Compound & Symmetry & Method & Volume [Å³ per atom] & expt. \\
\hline
corundum-type In2O3 & - & r²SCAN+U & 12.8 & volume = 12.61 Å³/atom (diffraction) \\
La6N5 (lanthanum nitride) & P-3m1, No. 164 & r²SCAN+rVV10 & 20.6 & - \\
Fe3Al & Fm-3m & r2SCAN meta-GGA & 12.1 & - \\
V4O5F7 & P1 & r²SCAN+U & 12.3 & - \\
Zr-Re compound Zr5Re & C2/m, No. 12 & r2SCAN meta-GGA & 21.5 & - \\
Ba-Au compound Ba3Au8 & C2/m, No. 12 & r2SCAN meta-GGA & 26.7 & - \\
Sc-Ir-In compound Sc2IrIn & Fm-3m, No. 225 & r2SCAN meta-GGA & 19.1 & - \\
Ba4Bi3O11 & Amm2 & r2SCAN meta-GGA & 18.3 & - \\
AgIn3As2Te2 & Fmm2, No. 42 & r²SCANh & 31.1 & - \\
Al2CS & R-3m, No. 166 & r2SCAN meta-GGA & 15.9 & - \\
CaCoRhSi2 & I-4m2 & r2SCAN meta-GGA & 15.7 & - \\
Sm6RuO12 (samarium ruthenium oxide) & R-3, No. 148 & r2SCAN meta-GGA & 14.4 & - \\
Ca-Y-Pt compound Ca3YPt4 & I4/mmm, No. 139 & r2SCAN meta-GGA & 20.9 & - \\
Fe4Ti2O9 (iron titanium oxide) & Cc, No. 9 & r²SCAN+U & 10.4 & - \\
Cu2GeS3 & Cmc21, No. 36 & HSE06 hybrid DFT & 18.7 & - \\
Cu2MgSiS4 & I-42m, No. 121 & r²SCAN+rVV10 & 18.4 & Cu2MgSiS4 (Pmn21): volume = 18.83 Å³/atom (293 K, diffraction) \\